First-principles data

Formula	Space group	Case	Theory	Remark	Result	observed
tetragonal CCrNV	P4/mmm	-	PBE	-	density of states within about 0.2 eV of the Fermi level 0.859 states/eV per atom; mean Fermi velocity 2.885 10⁵ m/s; spin polarisation near the Fermi level 26.54 %; largest spin moment on one atom 1.305 μB	-
tetragonal CGe3	P-4m2	-	PBEsol	-	energy of formation 0.52 eV per atom	-
hexagonal cadmium selenide (CdSe)	P63mc	fixed CdS cell	PBEsol	doubtful	static permittivity 9.6	unstrained CdSe (P63mc): static permittivity 9.53 (300 K, for shear acoustic mode)
trigonal intermetallic NiCuSnBi	P3m1	-	PET-OMat-S (machine-learned potential)	-	volume 19.5 Å³ per atom	-
L10 PtZn	-	-3.6% biaxial strain in (001), no Poisson relaxation	PBE	-	mean distance to the nearest neighbour 2.640 Å; shortest distance from Pt to its first shell of neighbours 2.640 Å; longest distance from Pt to its first shell of neighbours 2.771 Å	-
Zn2SSe	P3m1	-	PBEsol	-	energy of formation -0.73 eV per atom	-
La3AgSiS7	P63	-2.25% uniaxial strain along [0001], other dimensions held	r2SCAN	-	mean distance to the nearest neighbour 2.422 Å; shortest distance from S to its first shell of neighbours 2.088 Å; longest distance from S to its first shell of neighbours 2.443 Å	-
tetragonal intermetallic NbNi2Zn	P4/mmm	-	PBE	-	volume 13.3 Å³ per atom	-
tetragonal potassium lanthanum niobium oxide (KLaNb2O6)	P4/mmm	-	MACE-MPA-0 (machine-learned potential)	-	shear modulus (Hill average) 65.31 GPa; Young's modulus (Hill average) 174.4 GPa; elastic constant C11 311.3 GPa; elastic constant C12 99.53 GPa; elastic constant C13 106.6 GPa; elastic constant C33 338.1 GPa	-
monoclinic magnesium titanium oxide (MgTiO3)	C2/m	-	MACE-MPA-0+D3(BJ) (machine-learned potential)	-	volume 10.6 Å³ per atom	MgTiO3 (R-3): volume 10.25 Å³/atom (diffraction)
bcc Nb	-	-	PBE	-	volume 18.1 Å³ per atom	volume 17.98 Å³/atom (diffraction)
tetragonal barium strontium zirconium oxide (BaSrZr2O6)	P4/mmm	-	PBEsol	doubtful	hole mass (harmonic mean over directions) 1.206 m_e	-
monoclinic hafnium zirconium titanium oxide (HfZr2TiO8)	Cm	-	PBE	-	shortest distance from Hf to its first shell of neighbours 2.043 Å; longest distance from Hf to its first shell of neighbours 2.132 Å	-
rhenium molybdenum sulfide (ReMoS4)	-	free-standing 2D crystal	LDA	-	work function 4.68 eV	-
trigonal hafnium zirconium titanium selenide (HfZrTi2Se8)	P3m1	+2% isotropic strain within the (0001) plane	r2SCAN+D3(BJ)	-	energy relative to the unstrained cell 7.717 meV/atom; mean in-plane stress, positive in tension 2.659 GPa	-
triclinic indium gallium aluminum antimonide (InGaAl2Sb4)	P1	P1 ordered phase, 58% dissimilar pairs	revTPSS	-	mean electron mass 0.04 electron masses	-
orthorhombic LiNbOS	Pmm2	-	MACE-MPA-0 (machine-learned potential)	without LO-TO splitting	top optical phonon 414 cm⁻¹	-
monoclinic scandium aluminum yttrium nitride (Sc2AlY3N6)	P2/m	-	r2SCAN	doubtful	mean electron mass 0.28 electron masses	-
tetragonal intermetallic Ti2Ru4RhAl3	P4mm	-	PBE	doubtful: it includes the strain energy of another functional's geometry	energy of formation -0.78 eV per atom	-
monoclinic AlAs3Ga3P	Pm	-	PBEsol	-	volume 22.1 Å³ per atom	-
orthorhombic Mg5S3SeTe	Imm2	-	PET-OMat-S+D3(BJ) (machine-learned potential)	-	energy of formation -1.28 eV per atom	-
211 MAX phase AlCNb2	-	-	r2SCAN	-	density of states within about 0.2 eV of the Fermi level 0.369 states/eV per atom	-
hexagonal intermetallic RhCo3Al10	P63/mmc	-	PBE	-	energy of formation -0.50 eV per atom	-
tetragonal barium manganese chromium oxide (Ba2MnCrO6)	P4/mmm	-	LDA+U	not the ground state	density of states within about 0.2 eV of the Fermi level 0.434 states/eV per atom; spin polarisation near the Fermi level 98.48 %; largest spin moment on one atom 3.060 μB	-
trigonal aluminum gallium phosphide (Al5GaP6)	P31m	-	HSE06@PBE	-	computed smallest direct gap 2.906 eV	-
triclinic As2Ga4PSb	P1	-	PBEsol	-	volume 23.4 Å³ per atom	-
rhombohedral lithium bismuth niobium oxide (Li2BiNbO6)	R-3	fixed Li2TaNbO6 cell	HSE06	-	computed smallest direct gap 3.448 eV	-
indium gallium selenide (InGaSe2)	-	free-standing 2D crystal	PBE	-	lattice constant a 3.930 Å; lattice constant b 6.835 Å; mean distance to the nearest neighbour 2.534 Å; height between the outermost atoms 5.155 Å	-
tetragonal manganese cobalt copper antimonide (Mn2CoCuSb2)	P-4m2	+3% biaxial strain in (100), no Poisson relaxation	PBEsol	-	computed band gap 0.00 eV	-
tetragonal strontium molybdenum tungsten oxide (Sr2MoWO8)	I-4	-	PET-MAD-S 1.6 (machine-learned potential)	-	shear modulus (Hill average) 33.25 GPa; Young's modulus (Hill average) 86.84 GPa; elastic constant C11 123.0 GPa; elastic constant C12 65.17 GPa; elastic constant C13 48.86 GPa; elastic constant C33 105.2 GPa	-
HfNbV2O8	C2/m	+2.4% biaxial strain in the (100) plane	PET-OMat-S (machine-learned potential)	-	volume 11.8 Å³ per atom	-
tetragonal AsGa4P2Sb	P-42m	-	LDA	-	shear modulus (Hill average) 46.29 GPa; Young's modulus (Hill average) 115.2 GPa; elastic constant C11 119.0 GPa; elastic constant C12 53.20 GPa; elastic constant C13 52.89 GPa	-